Simulation summary

| crystal | symmetry | system | method | average volume per atom [Å^3/atom] | observed |
|---|---|---|---|---|---|
| Zr2V2SnGe | Imma | - | PET-MAD-S 1.6 (machine-learned potential) | 18.4 | - |
| MnPd₂PtO₆ | Cmmm | +1.5% (001) biaxial strain | MACE-MPA-0 (machine-learned potential) | 11.9 | - |
| tungsten trioxide | P4̄2₁m | - | B3LYP | 14.2 | WO3 (P21/c): volume = 13.22 Å³/atom (diffraction) |
| Ni₂AuSn₂ | P3m1 | - | HSE06 hybrid DFT | 16.8 | - |
| TiNi₄Al₅ | P4/mmm | - | HSE06 hybrid DFT | 12.6 | - |
| Ba₆ZrTe₃Se₅ | Fmm2 | - | MACE-MPA-0 (machine-learned potential) | 40.2 | - |
| Rb₂CaThO₄ | P2/m | - | MACE-MPA-0 (machine-learned potential) | 19.0 | - |
| HfFe5 | F-43m | - | DFT-LDA | 11.9 | - |
| Zr2CSi | P63/mmc | - | HSE06 hybrid DFT | 16.0 | - |
| ScAgZn₂ | Fm3̄m | - | r²SCAN-L | 16.6 | - |
| Ba₂AuO₂Cl | R3̄m | +1% (112̄0) biaxial strain | r2SCAN meta-GGA | 26.3 | - |
| GaPOS₃ | P1 | - | r2SCAN meta-GGA | 21.1 | - |
| AlB₂N₃ | P6₃mc | - | r2SCAN meta-GGA | 7.4 | - |
| TaNb3P3N | Cm | - | HSE06 hybrid DFT | 14.4 | - |
| Pd₃Te₂ | R32 | - | revTPSS | 20.8 | - |
| antiperovskite Sr₃PbO | - | +2% (110) biaxial strain | vdW-DF2 | 30.4 | unstrained Sr3PbO (Pm-3m): volume = 27.32 Å³/atom (diffraction) |